DFT results

r2SCAN gives orthorhombic Ru2CuAgO6 (space group #71) a largest site-resolved magnetic moment of 1.01 μ_B, a volume magnetization μ0M of 0.34 T and an absolute spin polarisation at the Fermi level of 99 %.
HSE06 gives orthorhombic BaAg2GeSe4 (space group #23) a V/N of 27 A^3/atom. As measured, BaAg2GeSe4 (I222) has a volume of 26.44 Å³/atom (diffraction).
r2SCAN gives monoclinic Ta2Zn3O8 (space group #15) a volumetric mass density of 7.16 g/cm3, a decomposition energy (negative if stable) of -1 meV/atom and an E_coh of 5.75 eV/atom.
r2SCAN+U gives Eu2NBr (space group R-3m) a ΔE(2+ → 3+) of 1.01 eV per ion and a volume contraction on going from the divalent to the trivalent state of 11.9 %.
r2SCAN gives V5Co2Ir (space group P-4m2) a largest site-resolved magnetic moment of 1.10 μ_B, a volume magnetization μ0M of 0.00 T, an absolute spin polarisation at the Fermi level of 0.0 % and a FM stabilisation energy against the most favourable competing order of -4.9 meV per magnetic atom.
PBEsol+DMFT at 600 K with a fixed double counting gives tetragonal Ga3Co5 (space group #123) (double counting: fixed, kelvin: 600) a minimum of the magnetic-ion character at the VBM and at the CBM (DMFT, 0 if gapless or if the gap is set by a wide band) of 0.0 %.
HSE06 gives monoclinic SiBO3F (space group #4) a calculated band gap of 8.7 eV.
r2SCAN+U+V (U and V by linear response) gives monoclinic CuFeO3H2F (space group #9) (element: Fe) a highest r2SCAN+U+V on-site magnetic moment of 3.93 μ_B.